DFT results

Crystal  Space group  System  Method  Remark  Result  measured
MgRhF6  R-3, rhombohedral  -  HSEsol  doubtful  calculated widest gap near the Fermi level 2.055 eV  -
Sc2Ni4GaGe3  P-4m2, tetragonal  zinc dopant on a gallium site (ZnGa), 1 in every 4 substituted  DFT-PBEsol  -  substitution energy 0.50 eV  -
VSn2  P6_222, hexagonal  (0001) slab, film 4.9 angstroms in thickness  HSE12  doubtful  density of states within about 0.2 eV of the Fermi level 0.391 states/eV per atom  -
Pd5Cu3  Cmmm  neutral Pd vacancy (site 2 of 3), 32-atom cell  DFT-r2SCAN  -  mean outward shift of the defect site's first shell of neighbours -0.045 Å; largest shift of a host atom 0.072 Å  -
Au6AgIn2  P4_2/mnm, tetragonal  (1 0 0) slab, film 17.8 angstroms in thickness  DFT-r2SCAN  -  density of states within about 0.2 eV of the Fermi level 0.321 states/eV per atom  -
La2HfZrPt2  C2/c, monoclinic  neutral neon interstitial defect (Ne_{i}), supercell size: 24 atoms  DFT-r2SCAN  -  largest shift of a host atom 0.227 Å  -
MgCd5Se2Te4  P3m1, trigonal  neutral selenium-site vacancy (VSe) (site 1 of 2), supercell size: 36 atoms  DSH  -  calculated widest gap near the Fermi level 1.783 eV; calculated gap between filled and empty levels 1.783 eV  -
TiRhAs  F-43m  -  DFT-PBEsol  -  bulk modulus 173 GPa  -
LiAlPb2O6  R3, rhombohedral  cadmium dopant on a lithium site (CdLi), 1 in every 4 substituted  DFT-r2SCAN  -  calculated widest gap near the Fermi level 0.902 eV; calculated gap between filled and empty levels 0.000 eV  -
IrPt7  Fm-3m, cubic  neutral platinum antisite on the iridium site (PtIr), supercell size: 32 atoms  r²SCAN+SOC  -  density of states within about 0.4 eV of the Fermi level 1.353 states/eV per atom  -
NiBiO4  I4_1md, tetragonal  -  CHGNet 0.3.0 (machine-learned potential)  -  shear modulus (Hill average) 27.51 GPa; Young's modulus (Hill average) 74.99 GPa; elastic constant C11 160.7 GPa; elastic constant C12 13.84 GPa; elastic constant C13 76.29 GPa; elastic constant C33 207.5 GPa  -
Sr2Pb  Pnma, orthorhombic  -  DFT-PBEsol  -  lattice constant a 8.230 Å; lattice constant b 5.431 Å; lattice constant c 10.09 Å; density 5.635 g/cm³; mean distance to the nearest neighbour 3.375 Å; shortest distance between two atoms 3.321 Å  a = 8.445, b = 5.391, c = 10.139 Å (diffraction, on the paper's own axes)
NbAs2  C2/m  Al substituting for As (8-fold site), 1 in 24  DFT-HSE06  -  calculated gap between filled and empty levels 0.000 eV  -
Ba2As  Fm-3m, cubic  neutral barium-site vacancy (VBa), supercell size: 24 atoms  DFT (LDA)  -  density of states within about 0.4 eV of the Fermi level 0.742 states/eV per atom  -
Fe2Pt3Al  Cmmm, orthorhombic  -  DFT-HSE06  doubtful: it includes the strain energy of another functional's geometry  energy of formation -0.76 eV per atom  -
In2SeS  P6_3mc, hexagonal  two-dimensional structure, 1 monolayer  DFT (LDA)  -  mean electron mass 0.19 electron masses  -
LiAuP2  C2/m, monoclinic  (0 1 0) slab, film 8.0 angstroms in thickness  DFT (LDA)  -  work function 4.87 eV  -
GdPdCd  P-62m  Y substituting for Gd, 16.7% Y  DFT-PBEsol  -  lattice constant a 7.520 Å; lattice constant c 3.899 Å; mean distance from the doped site to its 11 nearest neighbours 3.147 Å; change in volume per atom -0.218 %  -
Ca2CrNbO6  P2_1/c, monoclinic  neutral niobium-site vacancy (VNb), supercell size: 40 atoms  DFT-HSE06  not the ground state  mean outward shift of the defect site's first shell of neighbours 0.266 Å; largest shift of a host atom 0.371 Å  -
InAl3As3Sb  R3m, rhombohedral  -  PET-OMAD-S (machine-learned potential)  -  energy of formation -0.27 eV per atom  -
BiRhBr6  C2, monoclinic  two-dimensional structure, 1 monolayer  r²SCAN+D3(BJ)  -  energy of formation -0.81 eV per atom  -
In5Bi  R32  -  r²SCAN+SOC  -  density of states within about 0.2 eV of the Fermi level 0.448 states/eV per atom  -
Na2MgSnSe4  I-4, tetragonal  (1 0 0) slab, film 10.3 angstroms in thickness  HISS  -  ionization potential 6.82 eV  -
ZrTi3Zn8  P3m1, trigonal  cadmium dopant on a zinc site (CdZn) (site 1 of 4), 1 in every 24 substituted  HISS  -  density of states within about 0.4 eV of the Fermi level 0.312 states/eV per atom; spin polarisation near the Fermi level -6.70 %; net spin moment of the cell 18.12 μB; largest spin moment on one atom 1.625 μB  -